{"formula": "MgGeAs2", "sg": "I-42d", "xc": "HSE06 hybrid DFT", "calculated VBM–CBM gap [eV]": 1.5}
{"formula": "CsGdCdSe3", "sg": "Cmcm", "xc": "r2SCAN meta-GGA", "ΔH_f [eV atom⁻¹]": -1.6}
{"formula": "cubic Ca3N2", "xc": "r2SCAN meta-GGA", "volumetric mass density [g/cm3]": 2.66, "decomposition energy (negative if stable) [meV per atom]": -63, "cohesive energy E_c [eV atom⁻¹]": 4.12, "measured": "density = 2.54 g/cm³ (cubic)"}
{"formula": "stishovite (SiO2)", "sg": "P42/mnm", "xc": "Boltzmann equation in the hybrid HSE06", "κ_C/(κ_P + κ_C) at 300 K (phonon BTE, HSE06) [%]": 0.46, "κ_L anisotropy (max/min) at 300 K from the HSE06 phonon BTE": 1.85, "HSE06 Boltzmann-transport lattice thermal conductivity κ_l along the poorest-conducting direction at 300 K [W m⁻¹ K⁻¹]": 67.80, "mean phonon Γ/ω (HSE06, 300 K) [%]": 0.5, "HSE06 lattice thermal conductivity κ_lat at 300 K, averaged over x, y and z [W m⁻¹ K⁻¹]": 87.1, "measured": "thermal conductivity = 80 W/(m K) (single crystal, 295 K, time-domain thermoreflectance)"}